Formula & Symmetry & Case & Method & Remark & Result & expt. \\
\hline
IrRuY$_{4}$ & C2/c & neutral ruthenium vacancy, relative to the pure elements, supercell of 24 atoms & r2SCAN & - & energy of formation 1.8 eV & - \\
LuNaPo$_{2}$ & R$\bar{3}$m & - & r2SCAN & - & mean atomic volume 33 A^3/atom & - \\
Zn$_{3}$MgS$_{3}$Se(11$\bar{2}$0) surface & P3m1 & 9.7-Å-thick slab & MS1 & - & ionization energy 6.0 eV & - \\
SnGe$_{11}$ & C222 & lead substituting for tin, sublattice concentration 1/4 & PBEsol & - & N(E) within ~0.4 eV of E$_{F}$ 0.060 states/eV per atom & - \\
orthorhombic molybdenum(VI) oxide & - & iron substituting for molybdenum, 25% Fe substitution & vdW-DF-cx+U & - & net spin magnetisation per cell 2 Bohr magnetons; maximum local spin moment 2.076 Bohr magnetons & - \\
anticotunnite lithia & - & iron substituting for lithium (3-fold site), sublattice concentration 1/16 & HSE06 & - & calculated E$_{gap}$ (HOMO-LUMO) 2.792 eV; net spin magnetisation per cell 3 Bohr magnetons; maximum local spin moment 2.651 Bohr magnetons & - \\
Al$_{6}$Zn$_{3}$La$_{2}$ & P$\bar{6}$2m & - & PBEsol & - & N(E) within ~0.4 eV of E$_{F}$ 0.324 states/eV per atom; G$_{H}$ 61.97 GPa; isotropic Young's modulus in the Voigt–Reuss–Hill (VRH) scheme 147.2 GPa; single-crystal elastic constant C11 170.7 GPa; single-crystal elastic constant C12 38.99 GPa; single-crystal elastic constant C13 34.18 GPa & - \\
Zr2WMo3 & R-3m & - & TM & - & calculated E$_{g}$ 0.0 eV & - \\
Zr2Ti3NbN6 & Pm & neutral Zr-on-Ti antisite (site 3 of 3), 24-atom cell & MVS & - & N(E) within ~0.4 eV of E$_{F}$ 0.369 states/eV per atom & - \\
OsZnF$_{6}$ & R$\bar{3}$ & niobium substituting for osmium, sublattice concentration 1/4 & r2SCAN & doubtful: the run may have ended in a false, metastable or unconverged electronic or spin state & N(E) within ~0.4 eV of E$_{F}$ 0.366 states/eV per atom; spin polarization P close to the Fermi level -73.46 %; maximum local spin moment 1.057 Bohr magnetons & - \\
YSiO(11$\bar{2}$0) surface & R$\bar{3}$m & 9.4-Å-thick slab & rev-vdW-DF2 & - & vacuum work function 3.7 eV & - \\
Ga$_{3}$AuCa$_{4}$ & Pmm2 & indium substituting for gold, sublattice concentration 1/4 & r2SCAN & - & N(E) within ~0.4 eV of E$_{F}$ 0.601 states/eV per atom & - \\
Ni$_{2}$B (dinickel boride) & Fm$\bar{3}$m & neutral boron vacancy, cell size N$_{atoms}$ = 24 & LDA & - & N(E) within ~0.4 eV of E$_{F}$ 0.581 states/eV per atom & - \\
Pd$_{3}$CaSr$_{2}$Sb$_{4}$ & P$\bar{4}$m2 & neutral antisite antimony on the palladium sublattice (5-fold site), cell size N$_{atoms}$ = 30 & PBEsol & - & N(E) within ~0.4 eV of E$_{F}$ 0.423 states/eV per atom & - \\
Cu$_{4}$Y$_{4}$O$_{4}$Se$_{3}$S & I4mm & - & evGW0@r²SCAN & - & calculated E$_{g}$ 2.2 eV & - \\
Pt$_{5}$RhV$_{2}$ & Pbam & nickel substituting for platinum (site 1 of 3), sublattice concentration 1/20 & r2SCAN & doubtful & lattice constant a 5.476 Å; unit cell dimension b 10.97 Å; cell parameter along the c axis 3.849 Å; ⟨d⟩ from the doped site to its 12 NNs 2.695 Å; change in cell volume per atom -0.859 % & - \\
rock salt zirconium monocarbide & Fm$\bar{3}$m & - & OFR2 & - & N(E) within ~0.4 eV of E$_{F}$ 0.152 states/eV per atom & - \\
wolframite-type indium niobate(001) surface & - & 10.3-Å-thick slab & PBEsol & - & nearest-neighbor distance averaged over all atoms 1.924 Å; slab thickness between the outermost nuclei 9.419 Å; shortest interatomic distance 1.791 Å & - \\
Mn5Si3-type pentavanadium trisilicide & - & niobium substituting for vanadium (15-fold site), sublattice concentration 1/20 & r2SCAN & doubtful: the cells may be in different spin or electronic states, so their differences needn't come from the stated change & substitutional energy -0.2 eV & - \\
GaAlCo$_{12}$Ta$_{2}$ & I4/mmm & - & SevenNet-0 (machine-learned potential) & - & G$_{H}$ 64.14 GPa; isotropic Young's modulus in the Voigt–Reuss–Hill (VRH) scheme 174.1 GPa; highest phonon frequency at q = 0 for the cell used in the calculation 335.1 cm⁻¹; formation energy referenced to the P4/mmm phases of TaCo$_{6}$Ga and TaCo$_{6}$Al -3.121 meV/atom; polycrystalline Poisson's ratio ν (Hill average) 0.357; longitudinal sound speed in the polycrystalline material 5.292 km/s & - \\
SnRhLa(10$\bar{1}$0) surface & P$\bar{6}$2m & 19.3-Å-thick slab & HSE06 & - & calculated E$_{g}$ 0.0 eV & bulk SnRhLa (P-62m): band gap = 0 eV (a metal, no gap) \\
Zr$_{6}$BI$_{12}$ & R$\bar{3}$ & lead substituting for zirconium, sublattice concentration 1/12 & HISS & doubtful: the average over energy may be far from the value at the Fermi level itself, and can even change the other way & N(E) within ~0.4 eV of E$_{F}$ 0.019 states/eV per atom & - \\
Ca4Cu3Al & Pmm2 & Ag substituting for Cu (site 1 of 3), 1 in 12 & PBEsol & - & substitutional energy -0.4 eV & - \\
LiMgPdSn & F-43m & In substituting for Mg, 25% In & rev-vdW-DF2 & - & N(E) within ~0.4 eV of E$_{F}$ 0.240 states/eV per atom & - \\
TiPdNiSn & F-43m & - & WC & doubtful: it includes the strain energy of another functional's geometry & ΔE$_{f}$ -0.5 eV atom⁻¹ & - \\
SnCaN₂ & R3̄m, no. 166 & (101̄0) surface, slab thickness = 9.5 Å & PET-OMAD-S (machine-learned potential) & - & surface formation energy 2.2 J m⁻² & - \\
IrV$_{3}$Ti$_{2}$ & R$\bar{3}$m & - & r2SCAN & - & mean atomic volume 15 A^3/atom & - \\
monoclinic gallium(III) oxide & - & calcium substituting for gallium (4-fold site), sublattice concentration 1/12 & PBEsol & - & net spin magnetisation per cell 1 Bohr magnetons; maximum local spin moment 0.158 Bohr magnetons & - \\
ordered ZnS$_{0.6}$Te$_{0.4}$ & Cm & neutral tellurium vacancy (site 2 of 2), relative to the pure elements, supercell of 30 atoms & PBEsol & - & energy of formation 2.2 eV & - \\
Ga$_{2}$AlInP$_{3}$Sb & Pm & - & PBEsol & - & ΔE$_{f}$ -0.2 eV atom⁻¹ & - \\
La$_{2}$O(110) surface & P4/mmm & 5.1-Å-thick slab & r²SCAN+SOC & - & N(E) within ~0.2 eV of E$_{F}$ 0.812 states/eV per atom & - \\
Al$_{2}$NbTi & I$\bar{4}$m2 & germanium substituting for aluminum (site 1 of 2), sublattice concentration 1/18 & r2SCAN & - & lattice constant a 3.867 Å; cell parameter along the c axis 8.783 Å; ⟨d⟩ from the doped site to its 12 NNs 2.861 Å; change in cell volume per atom -0.194 % & - \\